(001) MgZn2O3 surface (space group Immm), 4.5 Å thick film / DFT (PBE) / calculated band-gap energy 0.00 eV; vs measured: MgZn2O3 (alloy, P63mc): band gap = 3.99 eV (film, optical transmission)
(001) CrB-type NiB surface, 8.9 Å thick film / DFT (PBE) (remark: doubtful: it includes the strain energy of another functional's geometry) / surface formation energy 2.50 J/m2
LiY3S3Te2 (space group P-62m) / DFT (PBEsol) (remark: doubtful) / electron band mass 2.23 m0
Bi2Sb4Se2Te7 (space group P1), neutral Sb monovacancy (V_Sb) (site 3 of 4), pure-element reservoirs, 30-atom supercell / r2SCAN+rVV10 (remark: doubtful: it includes the strain energy of another functional's geometry) / energy of formation 1.62 eV
CdMnTe2 (space group P-3m1), (10-10) surface, 7.3 Å film / DFT (PBE) (remark: not the ground state) / DOS near E_F (about ±0.2 eV) 0.367 states/eV per atom / spin polarization ratio near the Fermi energy -15.22 % / highest spin magnetic moment among all atomic sites 4.140 μ_B
MgZnSnGeO6 (space group R3), In incorporated on the Mg sublattice (In_Mg), 1-in-4 replacement / DFT (PBEsol) / substitution energy 4.08 eV
ordered AlSe0.25S0.75 (space group P3m1), As incorporated on the Se sublattice (As_Se), 1-in-4 replacement / optB88-vdW (remark: doubtful: it includes the strain energy of another functional's geometry) / substitution energy 2.26 eV
ordered LuSe0.75S0.25 (space group Pm-3m) / r2SCAN meta-GGA / bulk modulus B 97 GPa
Sn2GeSiO8 (space group Cmm2), (010) surface, 9.6 Å film / HSE06@PBE / IP 8.50 eV
(100) PtPdF8 surface (space group C2), 6.7 Å thick film / DFT-LDA / electron affinity (EA) 8.87 eV
(11-20) FeNiTe2 surface (space group P-3m1), 5.8 Å thick film / PET-OMat-S (machine-learned potential) / surface formation energy 0.51 J/m2
PtSnMoSe6 (space group R3), freestanding sheet, layer number N = 1 / rev-vdW-DF2 / formation energy per atom -0.22 eV atom⁻¹
(100) Li3AgCl3Br surface (space group I4mm), 12.9 Å thick film / DFT (PBEsol) / IP 5.79 eV
Na2CuF4 (space group P21/c), (010) surface, 13.8 Å film / revPBE / highest spin magnetic moment among all atomic sites 0.717 μ_B
KLuS2 (space group R-3m) / DFT (PBE) / a-axis lattice constant 3.976 Å / lattice constant c 22.07 Å; vs measured: a = 3.947, c = 21.79 Å (α-NaFeO2 type, X-ray diffraction)
(10-10) AgCl surface (space group P63mc), 3.6 Å thick film / rSCAN / IP 5.77 eV; vs measured: AgCl (Fm-3m): ionisation energy = 6 eV (photoemission threshold)